We ran rev-vdW-DF2 on B2NP (space group P-6m2, #187) and found that its arithmetic mean of the Voigt and Reuss shear moduli is 45.42 GPa, its E_VRH is 117.2 GPa, its C11 is 440.2 GPa, its C12 is 228.8 GPa and its C13 is 3.14 GPa.
When SnHgSTe (space group P4/mmm, #123) is calculated with PET-OMat-S (machine-learned potential), the arithmetic mean of the Voigt and Reuss shear moduli is 18.67 GPa, the E_VRH is 49.14 GPa, the C11 is 54.47 GPa, the C12 is 36.58 GPa, the C13 is 25.76 GPa and the C33 is 134.6 GPa.
We ran MACE-MPA-0 (machine-learned potential) on PdFe (space group R-3m, #166) and found that its arithmetic mean of the Voigt and Reuss shear moduli is 64.11 GPa, its E_VRH is 170.1 GPa, its C11 is 271.0 GPa, its C12 is 120.7 GPa, its C13 is 91.54 GPa and its C33 is 323.3 GPa.
We ran PET-OMat-S (machine-learned potential) on ZnHg4CdTe6 (space group Cm, #8) and found that its arithmetic mean of the Voigt and Reuss shear moduli is 14.81 GPa, its E_VRH is 38.76 GPa, its Voigt-Reuss-Hill Poisson ratio ν_VRH is 0.309, its longitudinal wave velocity of the polycrystalline aggregate is 2.805 km s⁻¹, its aggregate shear-wave velocity VS is 1.475 km s⁻¹ and its elastic Debye temperature θD is 149.4 K.
We ran rigid-ion Morse (force field) on cubic perovskite TiCaO3 and found that its arithmetic mean of the Voigt and Reuss shear moduli is 105.1 GPa, its E_VRH is 263.4 GPa, its C11 is 290.4 GPa, its C12 is 121.8 GPa and its C44 is 121.7 GPa. In the lab, TiCaO3 (perovskite, Pnma) shows a shear modulus of 104 GPa.
We ran SevenNet-l3i5 (machine-learned potential) on Al2In4N3As3 (space group P3m1, #156) and found that its arithmetic mean of the Voigt and Reuss shear moduli is 17.15 GPa, its E_VRH is 47.85 GPa, its C11 is 85.24 GPa, its C12 is 65.82 GPa, its C13 is 62.66 GPa and its C33 is 150.7 GPa.
We ran GGA-PBEsol on Hg2SSe (space group R3m, #160) and found that its arithmetic mean of the Voigt and Reuss shear moduli is 14.80 GPa, its E_VRH is 40.75 GPa, its C11 is 80.39 GPa, its C12 is 44.42 GPa, its C13 is 39.95 GPa and its C33 is 87.39 GPa.
We ran LDA on WZ AlAs and found that its arithmetic mean of the Voigt and Reuss shear moduli is 41.56 GPa, its E_VRH is 105.1 GPa, its C11 is 135.6 GPa, its C12 is 50.35 GPa and its C13 is 35.86 GPa. In experiments on AlAs (F-43m), the shear modulus is 44 GPa and the Young's modulus is 116 GPa.
When rock-salt YS is calculated with PET-OMat-S (machine-learned potential), the arithmetic mean of the Voigt and Reuss shear moduli is 27.66 GPa, the E_VRH is 75.44 GPa, the C11 is 216.4 GPa, the C12 is 30.32 GPa, the C44 is 8.33 GPa and the Voigt-Reuss-Hill Poisson ratio ν_VRH is 0.364. Experiment gives it a shear modulus of 48.9 GPa (from the elastic constants, on a single crystal), a Young's modulus of 125.5 GPa (single crystal, isotropic average of ultrasonic single-crystal elastic constants), a C11 of 250 GPa, a C12 of 20 GPa, a C44 of 30 GPa and a Poisson's ratio of 0.284 (NaCl type, polycrystal).
When InSc5N6 (space group P-3m1, #164) is calculated with MACE-MPA-0 (machine-learned potential), the arithmetic mean of the Voigt and Reuss shear moduli is 132.5 GPa, the E_VRH is 320.8 GPa, the C11 is 395.4 GPa, the C12 is 100.4 GPa, the C13 is 80.77 GPa and the C33 is 350.4 GPa.
We ran LDA on BiGaO3 (space group R3c) and found that its arithmetic mean of the Voigt and Reuss shear moduli is 57.06 GPa, its E_VRH is 150.8 GPa, its C11 is 270.9 GPa, its C12 is 147.7 GPa and its C13 is 68.10 GPa.
We ran PET-OMat-S+D3(BJ) (machine-learned potential) on B1 AlN and found that its arithmetic mean of the Voigt and Reuss shear moduli is 213.2 GPa, its E_VRH is 490.7 GPa, its C11 is 422.3 GPa, its C12 is 140.3 GPa, its C44 is 281.2 GPa and its Voigt-Reuss-Hill Poisson ratio ν_VRH is 0.151. Measurements on AlN (P63mc) find a shear modulus of 131 GPa (ceramic, average over several tests, plate impact tests) and a Poisson's ratio of 0.234 (polycrystal, ultrasonic). Measurements on AlN (hexagonal, P63mc) find a Young's modulus of 345 GPa.
We ran MACE-MPA-0 (machine-learned potential) on NiCo3Te4 (space group P2/m, #10) and found that its arithmetic mean of the Voigt and Reuss shear moduli is 45.04 GPa, its E_VRH is 115.5 GPa, its Voigt-Reuss-Hill Poisson ratio ν_VRH is 0.282, its longitudinal wave velocity of the polycrystalline aggregate is 4.157 km s⁻¹, its aggregate shear-wave velocity VS is 2.288 km s⁻¹ and its elastic Debye temperature θD is 289.7 K.
We ran Stillinger-Weber (force field) on Zn3CdSe4 (space group P3m1, #156) (lattice parameters set to CdZn3S4 values) and found that its arithmetic mean of the Voigt and Reuss shear moduli is 44.48 GPa, its E_VRH is 119.6 GPa, its C11 is 167.9 GPa, its C12 is 91.78 GPa, its C13 is 105.4 GPa and its C33 is 234.9 GPa.
When Al2In4P3As3 (space group P3m1, #156) is calculated with SevenNet-l3i5 (machine-learned potential), the arithmetic mean of the Voigt and Reuss shear moduli is 29.93 GPa, the E_VRH is 76.84 GPa, the C11 is 102.3 GPa, the C12 is 39.06 GPa, the C13 is 35.19 GPa and the C33 is 109.6 GPa.
We ran MACE-MPA-0 (machine-learned potential) on CuRu (space group P3m1, #156) and found that its arithmetic mean of the Voigt and Reuss shear moduli is 82.97 GPa, its E_VRH is 218.8 GPa, its C11 is 343.2 GPa, its C12 is 170.2 GPa, its C13 is 123.4 GPa and its C33 is 302.2 GPa.
We ran PET-MAD-S 1.6 (machine-learned potential) on PbLiAs (space group P4_2/mmc, #131) and found that its arithmetic mean of the Voigt and Reuss shear moduli is 7.67 GPa, its E_VRH is 21.44 GPa, its C11 is 66.47 GPa, its C12 is 21.42 GPa, its C13 is 25.00 GPa and its C33 is 44.86 GPa.
We ran SevenNet-l3i5 (machine-learned potential) on cubic perovskite GeTiO3 and found that its arithmetic mean of the Voigt and Reuss shear moduli is 83.64 GPa, its E_VRH is 220.3 GPa, its C11 is 354.5 GPa, its C12 is 123.0 GPa, its C44 is 67.15 GPa and its Voigt-Reuss-Hill Poisson ratio ν_VRH is 0.317.
We ran Stillinger-Weber (force field) on Cd4S3Te (space group Cm) and found that its arithmetic mean of the Voigt and Reuss shear moduli is 33.55 GPa, its E_VRH is 83.89 GPa, its Voigt-Reuss-Hill Poisson ratio ν_VRH is 0.250, its longitudinal wave velocity of the polycrystalline aggregate is 4.405 km s⁻¹, its aggregate shear-wave velocity VS is 2.542 km s⁻¹ and its elastic Debye temperature θD is 280.3 K.
We ran optB88-vdW on 1T-SnSSe and found that its arithmetic mean of the Voigt and Reuss shear moduli is 19.16 GPa, its E_VRH is 48.44 GPa, its C11 is 103.2 GPa, its C12 is 28.96 GPa and its C13 is 17.60 GPa.
When monoclinic HfO2 (space group P2_1/c, #14) is calculated with MACE-MPA-0+D3(BJ) (machine-learned potential), the arithmetic mean of the Voigt and Reuss shear moduli is 89.67 GPa, the E_VRH is 233.1 GPa, the Voigt-Reuss-Hill Poisson ratio ν_VRH is 0.300, the longitudinal wave velocity of the polycrystalline aggregate is 5.579 km s⁻¹, the aggregate shear-wave velocity VS is 2.983 km s⁻¹ and the elastic Debye temperature θD is 438.7 K. In experiments on HfO2 (P21/c), the shear modulus is 109.2 GPa (powder, sonic resonance at room temperature), the Young's modulus is 246 GPa (monoclinic, ceramic, 298 K) and the Debye temperature is 484 K (polycrystal, from elastic constants, from sonic-resonance elastic moduli). In experiments on HfO2 (phase not stated), the Poisson's ratio is 0.25 (bulk value).
When Ge7C (space group P3m1, #156) is calculated with PET-MAD-S 1.6 (machine-learned potential), the arithmetic mean of the Voigt and Reuss shear moduli is 47.35 GPa, the E_VRH is 117.9 GPa, the C11 is 139.6 GPa, the C12 is 48.63 GPa, the C13 is 35.05 GPa and the C33 is 179.2 GPa.
We ran MACE-MPA-0 (machine-learned potential) on Al2GaYN4 (space group Pm, #6) and found that its arithmetic mean of the Voigt and Reuss shear moduli is 55.69 GPa and its E_VRH is 148.7 GPa.
When Cd3ZnS3Se (space group P3m1) is calculated with Stillinger-Weber (force field), the arithmetic mean of the Voigt and Reuss shear moduli is 39.90 GPa, the E_VRH is 99.27 GPa, the C11 is 120.3 GPa, the C12 is 38.41 GPa, the C13 is 34.70 GPa and the C33 is 125.6 GPa.
We ran MACE-MPA-0 (machine-learned potential) on AgNi4Er (space group F-43m, #216) and found that its arithmetic mean of the Voigt and Reuss shear moduli is 64.54 GPa, its E_VRH is 168.6 GPa, its C11 is 217.1 GPa, its C12 is 109.2 GPa, its C44 is 72.76 GPa and its Voigt-Reuss-Hill Poisson ratio ν_VRH is 0.306.
We ran GGA-PBE on β-HgS (space group F-43m, #216) and found that its arithmetic mean of the Voigt and Reuss shear moduli is 15.46 GPa, its E_VRH is 42.11 GPa, its C11 is 61.37 GPa, its C12 is 45.38 GPa, its C44 is 24.01 GPa and its Voigt-Reuss-Hill Poisson ratio ν_VRH is 0.362. In the lab, HgS (F-43m) shows a C11 of 81.3 GPa (β, 300 K), a C12 of 62.2 GPa (cubic) and a C44 of 26.4 GPa (β, 300 K).
We ran GFN1-xTB (tight binding) on ZB GaAs and found that its arithmetic mean of the Voigt and Reuss shear moduli is 29.65 GPa, its E_VRH is 75.61 GPa, its C11 is 83.77 GPa, its C12 is 42.11 GPa and its C44 is 37.58 GPa. As measured, it has a shear modulus of 46.6 GPa, a Young's modulus of 117 GPa, a C11 of 118.8 GPa (single crystal, 300 K), a C12 of 53.4 GPa (300 K) and a C44 of 59.44 GPa (zincblende, single crystal, 298 K, adiabatic).
We ran PET-OMat-S (machine-learned potential) on AuGa4 (space group Ccce) and found that its arithmetic mean of the Voigt and Reuss shear moduli is 13.26 GPa, its E_VRH is 36.98 GPa, its Voigt-Reuss-Hill Poisson ratio ν_VRH is 0.395, its longitudinal wave velocity of the polycrystalline aggregate is 3.048 km s⁻¹, its aggregate shear-wave velocity VS is 1.272 km s⁻¹ and its elastic Debye temperature θD is 159.7 K.
When Ba4TeSe3 (space group Pm-3m, #221) is calculated with LAK, the arithmetic mean of the Voigt and Reuss shear moduli is 21.55 GPa, the E_VRH is 54.03 GPa, the C11 is 82.98 GPa, the C12 is 13.38 GPa and the C44 is 15.47 GPa.
We ran GGA-PBEsol on GaIn2As3 (space group I-4m2, #119) (remark: doubtful) and found that its arithmetic mean of the Voigt and Reuss shear moduli is 28.47 GPa, its E_VRH is 73.63 GPa, its C11 is 99.50 GPa, its C12 is 31.65 GPa, its C13 is 45.86 GPa and its C33 is 87.57 GPa.
We ran GFN1-xTB (tight binding) on GeSi3 (space group R3m, #160) and found that its arithmetic mean of the Voigt and Reuss shear moduli is 43.05 GPa, its E_VRH is 109.8 GPa, its C11 is 145.4 GPa, its C12 is 53.12 GPa, its C13 is 45.46 GPa and its C33 is 153.3 GPa.
When Zn3CuO4 (space group P3m1, #156) is calculated with MACE-MPA-0 (machine-learned potential), the arithmetic mean of the Voigt and Reuss shear moduli is 31.04 GPa, the E_VRH is 86.17 GPa, the C11 is 178.2 GPa, the C12 is 116.6 GPa, the C13 is 95.66 GPa and the C33 is 183.4 GPa.